crystal & symmetry & method & result & lab value \\
\hline
tetragonal Mn2B & I4/mcm & r2SCAN+D3 & lattice parameter a 5.078 Å; unit cell dimension c 4.208 Å & a = 5.15, c = 4.21 Å (CuAl2 type (C16)) \\
B2 RuGa & Pm-3m & HSE06+D3 & lattice parameter a 2.957 Å & a = 3.01 Å (diffraction) \\
olivine-type Mg$_2$GeSe$_4$ & - & SCAN & lattice parameter a 13.469 Å; unit-cell edge length b 7.828 Å; unit cell dimension c 6.327 Å & - \\
CaZn$_2$ & Imma, No. 74 & PBE0 & lattice parameter a 4.624 Å; unit-cell edge length b 7.395 Å; unit cell dimension c 7.579 Å & a = 4.591, b = 7.337, c = 7.667 Å (on the paper's own axes) \\